DFT results

Cs₃AuCl₂ (#139) was studied in PET-MAD-S 1.6+D3(BJ) (machine-learned potential), where its ΔE_f equals -1.62 eV atom⁻¹.
CsSbCl₆ (#148) was studied in PBEsol+D3(BJ), where its calculated band gap equals 2.01 eV.
Within rigid-ion Morse (force field), HP-clinoenstatite MgSiO₃ (remark: without LO-TO splitting) is found to have a highest phonon wavenumber at q = 0 (without LO–TO splitting) of 1006 cm⁻¹. Experiment gives MgSiO3 (R-3) a highest zone-centre phonon of 802 cm⁻¹ (powder, 293 K, Raman spectroscopy).
γ-InSe (#160) (-1% uniaxial strain parallel to [11̄00]) was studied in HSE06+D3, where its c-axis lattice parameter equals 25.79 Å, its density equals 5.372 g/cc, its avg. NN distance r_NN equals 2.632 Å, its distance from selenium to the closest atom in its first coordination shell equals 2.632 Å, its maximum first-shell bond length around selenium equals 2.638 Å and its mean transverse strain ε_trans equals 0.187 %. In experiments on unstrained InSe (rhombohedral, R3m), the density is 5.53 g/cm³. In experiments on unstrained InSe (γ-3R, R3m), a = 4, c = 24.946 Å (single crystal).
Within DFT-HSE06, Hf3ZrPd2 (P4mm) is found to have an electronic density of states near the Fermi level (within about 0.4 eV) of 0.545 states/eV per atom.
Within HSE03+SOC, TiP-type ZrAs (relaxed from P63/mmc) is found to have an electronic density of states near the Fermi level (within about 0.2 eV) of 0.250 states/eV per atom.
BaAg₂Si₂ (#139) (under biaxial strain of -1% in the (110) plane) was studied in DFT-r2SCAN, where its electronic density of states near the Fermi level (within about 0.2 eV) equals 0.354 states/eV per atom, its E_strain equals 1.771 meV per atom and its average in-plane stress (tensile positive) equals -1.327 GPa.
RhPdZnIn (#35) was studied in optPBE-vdW, where its electronic density of states near the Fermi level (within about 0.4 eV) equals 0.339 states/eV per atom.
Within rVV10, Li₂H₆SO₃ (#38) is found to have an average electron effective mass of 0.42 m_e.
Within PET-OMAD-S (machine-learned potential), Sr2CdPbS4 (P2/m) is found to have a K_0 of 58 GPa.
Within PET-OMat-S (machine-learned potential), Hf₂ZrIr₆Pt₃ (#12) (under biaxial strain of -1.5% in the (001) plane) is found to have an E_strain of 13.30 meV per atom and an average in-plane stress (tensile positive) of -9.336 GPa.
ScInN₂ (#141) (under biaxial strain of -0.75% in the (001) plane) was studied in PBEsol on HSE06 bands with spin–orbit coupling (remark: doubtful), where its directionally averaged hole mobility at 300 K equals 109.4 cm²/Vs, its mean mobility of holes parallel to the strained plane at 300 K equals 162.7 cm²/Vs and its hole mobility perpendicular to the strained plane at 300 K equals 2.814 cm²/Vs.
Within optB88-vdW, Cr3WSb8 (P422) (-2.4% biaxial strain in the (110) plane) is found to have an electronic density of states near the Fermi level (within about 0.4 eV) of 0.642 states/eV per atom, a DOS spin polarization near E_F of 20.12 % and a highest spin moment of any atom of 3.003 μ_B.
SrAuCuSi₂ (#119) was studied in PET-OMAD-S (machine-learned potential), where its Voigt–Reuss–Hill shear modulus equals 51.95 GPa, its E_VRH equals 130.9 GPa, its elastic modulus C11 equals 159.3 GPa, its elastic modulus C12 equals 36.08 GPa, its elastic modulus C13 equals 66.41 GPa and its elastic modulus C33 equals 169.3 GPa.
Within DFT-PBEsol, Ga₄AlBN₆ (#146) (under an applied pressure of 4 GPa) is found to have a volume per atom of 10.0 Å³/atom.
Ca₈CoPt (#225) was studied in MACE-MPA-0 (machine-learned potential), where its shear sound speed (polycrystalline) equals 2.240 km s⁻¹ and its Θ_D (elastic) equals 225.6 K.